DFT results

Ru4Ir5 (space group I4/mmm) / r2SCAN+rVV10 / atomic volume 13.8 Å^3/atom
Ba3SrGe2O6 (space group P-3m1), under biaxial strain of +1% in the (10-10) plane / PET-OMat-S (machine-learned potential) / atomic volume 19.5 Å^3/atom
Sr2TaNbN2O4 (space group P4cc), at a pressure of 2.5 GPa / DFT (r2SCAN) / atomic volume 13.1 Å^3/atom
Sn3SSe3Te2 (space group P3m1), 12% unlike-species pairs, P3m1 ordering / rev-vdW-DF2 / atomic volume 27.4 Å^3/atom
C4H6N4O3S2 (space group P-1), at a pressure of 2 GPa / r2SCAN+D3(BJ) (remark: doubtful: the cell isn't fully relaxed) / atomic volume 9.5 Å^3/atom [experimental value: C4H6N4O3S2 (P-1) at ambient pressure: volume 10.81 Å³/atom (100 K, diffraction)]
Heusler MnCo2Si, under biaxial strain of +1% in the (111) plane / DFT (PBEsol) / atomic volume 10.9 Å^3/atom [experimental value: unstrained MnCo2Si (Fm-3m): volume 11.09 Å³/atom (diffraction)]
TaMo7 (space group Immm) / EAM (force field) / atomic volume 15.9 Å^3/atom
AuGaGeSe4 (space group I-4) / MACE-MPA-0 (machine-learned potential) / atomic volume 25.9 Å^3/atom
ordered WS0.5Se1.5 (space group C2/m) / GFN1-xTB (tight binding) / atomic volume 18.4 Å^3/atom
WSnS2Se2 (space group P-3m1) / rev-vdW-DF2 / atomic volume 21.7 Å^3/atom
Ag2ZnSnSe2Te2 (space group C2) / BEEF-vdW / atomic volume 31.0 Å^3/atom
MnO3Cl (space group Cmc21), at a pressure of 4 GPa / r2SCAN+D3(BJ) / atomic volume 14.2 Å^3/atom
HgPbF6 (space group R-3) / DFT (PBEsol) / atomic volume 16.3 Å^3/atom
K2HgSiTe4 (space group I-42m), [001] axis strained uniaxially by -0.75% / PET-MAD-S 1.6 (machine-learned potential) / atomic volume 33.2 Å^3/atom
ordered RuSi1.5Ge0.5 (space group Pn-3m) / DFT (r2SCAN) / atomic volume 15.4 Å^3/atom
Co-Pd-Ni compound Co4PdNi (space group P-6m2) / HSEsol / atomic volume 12.0 Å^3/atom
Au-In-Bi compound Au2InBi (space group Pmmm) / optPBE-vdW / atomic volume 25.7 Å^3/atom
PtS (platinum sulfide) (space group F-43m) / DFT (LDA) / atomic volume 18.8 Å^3/atom [experimental value: PtS (P42/mmc): volume 18.36 Å³/atom (diffraction)]
Ti-Ru compound TiRu7 (space group Fm-3m) / DFT (r2SCAN) / atomic volume 13.8 Å^3/atom
PtNi3Si2 (space group P-6m2) / DFT (r2SCAN) / atomic volume 11.9 Å^3/atom
SnSi2 (tin silicide) (space group P6/mmm) / DFT (PBEsol) / atomic volume 19.5 Å^3/atom
Hf2SnS4Se2 (space group P3m1), at 1 GPa / HSE06+D3 / atomic volume 23.0 Å^3/atom
B2O3-II / MACE-MPA-0 (machine-learned potential) / atomic volume 7.6 Å^3/atom [experimental value: B2O3 (P3121): volume 9.05 Å³/atom (diffraction)]
Ba2Zr2N5 (barium zirconium nitride) (space group P4/mmm) / r2SCAN+rVV10 / atomic volume 17.5 Å^3/atom
C3H5AuClN (space group P21/m), at 1 GPa / rVV10 / atomic volume 11.4 Å^3/atom
CoIrNi2Si4 (space group Pmm2) / PET-OMat-S (machine-learned potential) / atomic volume 12.1 Å^3/atom
Ga5AlP4Sb2 (space group Pmm2) / PET-OMat-S (machine-learned potential) / atomic volume 23.6 Å^3/atom
BaTiSe3 (space group P3m1) / PET-OMat-S (machine-learned potential) / atomic volume 27.8 Å^3/atom
Cu4NiSi2S7 (space group C2) / DFT (r2SCAN) / atomic volume 17.3 Å^3/atom [experimental value: volume 17.69 Å³/atom (diffraction)]
Pt-Ni-In compound PtNi2In4 (space group R-3m), [0001] axis strained uniaxially by -1.5% / MACE-MPA-0 (machine-learned potential) / atomic volume 19.9 Å^3/atom
TiNb3CrN5 (titanium niobium chromium nitride) (space group Imm2) / SevenNet-l3i5 (machine-learned potential) / atomic volume 10.3 Å^3/atom
C18H10Te4 (space group P-1), at a pressure of 4.5 GPa / rVV10 / atomic volume 10.9 Å^3/atom